r²SCAN gives LuPt2Si2 [Cmme] a formation energy of -1.08 eV per atom. r²SCAN predicts that BeU [Cmcm] has a density of 13.39 g/cm³, a cohesive energy of 4.46 eV/atom and a states at Fermi level of 1.064 per eV per atom. r2SCAN+U gives BaCoO6Si2 [Fdd2] a formation energy of -2.73 eV per atom. When ClLi (Fm-3m) is measured, the formation enthalpy is -2.117 eV/atom (compiled standard enthalpy). r²SCAN predicts that wurtzite ClLi has a formation energy of -2.07 eV per atom. r²SCAN gives HMn2NaO2 [Imm2] a spin polarisation of a current along its best direction of 0.0 %, a largest altermagnetic splitting of 0.00 eV, a mean altermagnetic splitting of 0.000 eV and a lead of the best altermagnetic order over the best other of -53.2 meV per magnetic atom. Experiment gives BiIO2Pb (alloy, I4/mmm) a band gap of 2.2 eV (absorption edge in diffuse reflectance at ambient pressure). HSE gives BiIO2Pb [I4mm] a calculated band gap of 2.63 eV. In experiments on B4BaO7 (monoclinic, P21/c), the density is 3.57 g/cm³ (single crystal). r²SCAN gives B4BaO7 [R32] a density of 3.49 g/cm³, an energy above competing phases of 110 meV/atom and a cohesive energy of 6.59 eV/atom. In the lab, O3U (Pm-3m) shows a volume of 18.06 Å³/atom (diffraction). r²SCAN gives O3U [Pnma] (no spin) a volume of 18.1 Å³ per atom. r²SCAN gives CaNi4Zr [F-43m] a calculated band gap of 0.00 eV. GGA-PBE predicts that PbI2 [Cm] has a magnetic moment of 0.00 μB per atom. r2SCAN+U predicts that BaLaAgFeO5 [Pmmm] has a magnetic moment of 0.00 μB per atom. r2SCAN+rVV10 predicts that NaTl2O2Cl3 [Pmmn] has a formation energy of -1.18 eV per atom. HSE gives YZrO2N [Pnma] a calculated least direct gap of 3.26 eV. r²SCAN gives Cu2O6TcZn [P1] (remark: the magnetic order is undecided) a magnetic moment of 0.00 μB per atom. HSE06+D3 gives Br6MgSr2 [P-31m] a formation energy of -2.09 eV per atom. r²SCAN gives IMn2N [R-3m] a magnetisation μ0M in r2SCAN of 0.00 T. DD-RSH-CAM with spin-orbit coupling gives CdS2O7 [C2] a calculated excess of the least direct gap over the band gap by DD-RSH-CAM of 0.18 eV. r²SCAN gives ilmenite-type O3TiZn [R-3] (remark: the crystal is unstable) an energy given off on taking up solid Si of 2.65 eV per Si atom. r2SCAN+rVV10 predicts that RbTe2V2 [P4/mmm] has a formation energy of -0.60 eV per atom. HSE gives BrCsF4 [P4/mmm] a calculated least direct gap of 5.37 eV, a density of 3.22 g/cm³ and an energy above competing phases of 18 meV/atom. r2SCAN+U gives double perovskite FeO6SbSr2 [P2_1/c] a density of 5.97 g/cm³ and an energy above competing phases of -41 meV/atom. r2SCAN+rVV10 gives Rb2Be2PtSe4 [Cmc21] (no spin) a volume of 23.9 Å³ per atom. r2SCAN+U predicts that Co3Li4O7 [P1] has a formation energy of -1.62 eV per atom. r²SCAN predicts that LaO7Os2Rb [P4/mmm] has a volume of 14.6 Å³ per atom.